At the r2SCAN meta-GGA level, Ba2ZnAl7 in P-4m2, #115 shows an elastic constant (C11) of 94.4 GPa, an elastic constant (C12) of 22.9 GPa, an elastic constant (C13) of 38.7 GPa, an elastic constant (C33) of 98.7 GPa, an elastic constant (C44) of 39.6 GPa and an elastic constant (C66) of 36.7 GPa.

At the r2SCAN meta-GGA level, the 119Sn Mössbauer effect in VNi9Sn2 in P4/mmm, #123 shows an isomer shift against CaSnO3 or SnO2 (Sn) of 1.36 mm/s, a quadrupole splitting (Sn) of -0.10 mm/s, a field gradient Vzz (Sn) of 1.19 ×10²¹ V/m² and a field gradient's asymmetry (Sn) of 0.00.

At the r2SCAN meta-GGA level, Tb4RhIn in F-43m shows an electrons per atom (filled shells, Tb 5d) of 2.1, a band centre from the Fermi level (filled shells, Tb 5d) of -1.63 eV, an electrons per atom (filled shells, Rh 4d) of 8.4, a band centre from the Fermi level (filled shells, Rh 4d) of -2.72 eV, an electrons per atom (filled shells, In 5s) of 1.1 and a band centre from the Fermi level (filled shells, In 5s) of -5.77 eV.

According to r2SCAN meta-GGA, Y3Mg3IrZn2 in P-62m has an absorption of a small sphere in water (400 to 700 nm) of 26 μm²/μm³ and an absorption of a small sphere in water (700 to 1350 nm) of 5.9 μm²/μm³.

At the r2SCAN meta-GGA level, Ba2P6O17 in P21, #4 shows a shear modulus of 21.7 GPa, a Young's modulus of 53.5 GPa, a Poisson ratio of 0.23, a density of 3.41 g/cm³, a hydrostatic bulk modulus of 32.7 GPa and a universal anisotropy index of 0.49.

According to r2SCAN meta-GGA, YAgIn in P63/mmc has an interband ε2 (3 eV) of 9.1 and an interband ε2 (5 eV) of 9.5.

At the r2SCAN meta-GGA level, BaAg4F12 in Im-3m, #229 shows an interband ε2 (3 eV) of 0.55 and an interband ε2 (5 eV) of 0.14.

According to r2SCAN meta-GGA, Ho3Ni6Si2 in Im-3m, #229 has a permittivity at 633 nm (ε1) of -13 and a permittivity at 633 nm (ε2) of 28.

According to HSE06 hybrid DFT, C12H14MnN4O14 in P-1, #2 has a theoretical least direct gap of 1.54 eV.

According to r2SCAN meta-GGA, MgAu4Zn2Sn in R-3m (remark: metallic, and in good metals electrons carry most of the heat) has a bulk over shear modulus of 6.41, a longitudinal sound speed of 2.83 km/s, a transverse sound speed of 1.02 km/s, a mean sound speed of 1.15 km/s, a Debye temperature of 131 K and a minimum lattice thermal conductivity of 0.39 W/(m K).

According to r2SCAN+rVV10 shifted to the HSE06 gap, ZnAl4S7 in Pmn21, #31 has a refractive index at long wavelengths of 2.06, an electronic permittivity of 4.23, a refractive index at 589 nm of 2.12, a birefringence at long wavelengths of 0.066, a birefringence at 589 nm of 0.075 and a Abbe number of 24.

According to r2SCAN meta-GGA, AlMo4Se8 in F-43m, #216 has a mean Bader basin volume (Al) of 6.5 Å³, a mean Bader basin volume (Mo) of 14.2 Å³ and a mean Bader basin volume (Se) of 25.7 Å³.

According to r2SCAN+rVV10, Cs13Nb2In6As10 in P-1 has an energy above hull of 14 meV/atom, a cohesive energy of 2.90 eV/atom and a density of 4.83 g/cm³. Measurements on it find a density of 4.874 g/cm³ (triclinic, calculated from X-ray cell).

At the r2SCAN+U level, Ni2CoSbO6 in P1, #1 shows an elastic constant (C24) of 4.2 GPa, an elastic constant (C25) of -7.8 GPa, an elastic constant (C26) of -3.4 GPa, an elastic constant (C34) of 1.5 GPa, an elastic constant (C35) of -2.9 GPa and an elastic constant (C36) of -1.5 GPa.

According to r2SCAN+U, K2Cu(CO3)2 in Fdd2 has a volume of 14.0 Å³/atom. Measurements on it find a volume of 14.11 Å³/atom (diffraction).

According to r2SCAN meta-GGA, BaCa2Cu2Ge2 in R-3m, #166 has an interband ε2 (3 eV) of 11 and an interband ε2 (5 eV) of 5.8.

According to r2SCAN + spin-orbit coupling, Cu3VTe3S in R3m has a valence spin splitting of 11 meV, a valence spin splitting coefficient α of 0.33 eV Å, a conduction spin splitting of 0.00 meV and a conduction spin splitting coefficient α of 0.06 eV Å.

At the r2SCAN meta-GGA level, Y2Ag3ZnAl4 in P-4m2, #115 shows a shear modulus of 37.3 GPa, a Young's modulus of 98.2 GPa, a Poisson ratio of 0.32, a density of 5.75 g/cm³, a hydrostatic bulk modulus of 89.8 GPa and a universal anisotropy index of 0.24.

According to r2SCAN+rVV10, Ag2MnSiSe4 in Pmn21, #31 has an electron density of states mass of 0.24 m_e, an effective density of conduction states at 300 K of 2.9e+18 per cm³, a distance to the next conduction band of its spin of 0.45 eV, a hole mass of 1.0 m_e, a hole density of states mass of 2.1 m_e and an effective density of valence states at 300 K of 7.5e+19 per cm³.

At the r2SCAN meta-GGA level, MnNb2Te4 in C2/m, #12 shows an elastic constant (C44) of 44.2 GPa, an elastic constant (C55) of 24.6 GPa, an elastic constant (C66) of 19.6 GPa, an elastic constant (C15) of -11.0 GPa, an elastic constant (C25) of 9.6 GPa and an elastic constant (C35) of -3.8 GPa.

At the r2SCAN meta-GGA level, Pt2AgSn in P4/mmm, #123 shows a reflectance (450 nm) of 50 %, a reflectance (550 nm) of 52 %, a reflectance (633 nm) of 56 % and a reflectance (650 nm) of 57 %.

According to r2SCAN+rVV10, Sr2Pt2Sb in Immm, #71 has an interband ε2 (3 eV) of 9.2 and an interband ε2 (5 eV) of 7.1.

At the r2SCAN+rVV10 level, CdGa2Cl4 in Pbam, #55 shows a distance to the next valence band of 0.00 eV.

At the r2SCAN meta-GGA level, Y4GeSeS2 in P2/m, #10 shows an electrons per atom (filled shells, Y 4d) of 2.1, an electrons per atom (filled shells, Ge 4s) of 1.3, a band centre from the Fermi level (filled shells, Ge 4s) of -8.63 eV, an electrons per atom (filled shells, Ge 4p) of 3.3, a band centre from the Fermi level (filled shells, Ge 4p) of -2.10 eV and an electrons per atom (filled shells, Se 4p) of 4.6.

According to r2SCAN meta-GGA, ordered Ba0.5Ca0.5Si in Amm2, #38 has a field gradient Vzz (Ba) of 3.36 ×10²¹ V/m², a field gradient's asymmetry (Ba) of 0.45, a quadrupole coupling size (Ba) of 19.2 MHz, a highest NQR line (Ba) of 9.91 MHz, a field gradient Vzz (Ca) of 2.02 ×10²¹ V/m² and a field gradient's asymmetry (Ca) of 0.46.

According to r2SCAN meta-GGA, Pd2AuZn6 in P-62m, #189 has a width of hyperbolic range of 0.00 eV and a mean interband ε2 from 800 to 2500 nm of 42.

According to r2SCAN meta-GGA, Y3TaO7 in C2221, #20 has an electron density of states mass of 1.7 m_e, an effective density of conduction states at 300 K of 5.6e+19 per cm³, a distance to the next conduction band of 0.08 eV, a hole mass of 2.0 m_e, a hole density of states mass of 2.2 m_e and an effective density of valence states at 300 K of 8e+19 per cm³.

According to r2SCAN meta-GGA, TiV6Mn2 in C2/m has a volume of 12.8 Å³/atom.

At the r2SCAN meta-GGA level, LaMg2Ga6 in P6/mmm shows a mean interband ε2 from 800 to 2500 nm of 28.

At the r2SCAN meta-GGA level, AgV3O8 in P-3m1 shows a volume of 13.6 Å³/atom.

At the r2SCAN+rVV10 level, TlCu2BrCl2 in P21/m shows a formation energy of -0.72 eV/atom.

According to r2SCAN meta-GGA, NaPt2S3 in P63mc, #186 has a formation energy of -0.74 eV/atom.